DFT results

r2SCAN+SOC gives HfC2 [P6/mmm] a ΔH_f of 0.8 eV atom⁻¹.
BLYP gives intermetallic MnFePtGa [F-43m] a ΔH_f of -0.2 eV atom⁻¹.
MACE-MPA-0 (machine-learned potential) gives intermetallic IrPt₃Rh₄ [R-3m] a ΔH_f of 0.0 eV atom⁻¹.
DFT-HSE06 predicts that Y4N3 [I4/mmm] has a ΔH_f of -1.5 eV atom⁻¹.
DFT-r2SCAN predicts that ZnTiIrGa [F-43m] has a ΔH_f of -0.6 eV atom⁻¹.
RPA@r2SCAN gives HfAuAl [P-6m2] a ΔH_f of -0.5 eV atom⁻¹.
r2SCAN+rVV10 gives RhTaO₄ (rhodium tantalum oxide) [I4₁md] a ΔH_f of -2.2 eV atom⁻¹.
SCAN gives Co₂Ga₂Ge (cobalt gallium germanide) [P-3m1] a ΔH_f of -0.2 eV atom⁻¹.
rev-vdW-DF2 predicts that SnInBiSe (tin indium bismuth selenide) [P3m1] has a ΔH_f of -0.2 eV atom⁻¹.
DFT-r2SCAN predicts that CaNi2Si [P63/mmc] has a ΔH_f of -0.5 eV atom⁻¹.
MS1 gives RaAl₂Br₆ (radium aluminum bromide) [R3] (remark: doubtful: it includes the strain energy of another functional's geometry) a ΔH_f of -1.5 eV atom⁻¹.
r2SCAN+D3(BJ)-ATM gives Sr3CaS2O2 [Cmmm] a ΔH_f of -2.5 eV atom⁻¹.
DFT-PBEsol predicts that KSnH [Ama2] has a ΔH_f of -0.2 eV atom⁻¹.
MACE-MPA-0 (machine-learned potential) predicts that TiMo₃C₂P₂ [P3m1] has a ΔH_f of -0.5 eV atom⁻¹.
N12 predicts that SrWO₄ (strontium tungsten oxide) [R-3m] has a ΔH_f of -2.3 eV atom⁻¹. Measurements on SrWO4 (I41/a) find a formation enthalpy of -2.8006 eV/atom (298 K).
SevenNet-0 (machine-learned potential) predicts that V2CAl [R-3m] has a ΔH_f of -0.5 eV atom⁻¹. Experiment gives V2CAl (P63/mmc) a formation enthalpy of -188.3 kJ/mol (298 K, from measured equilibrium temperature).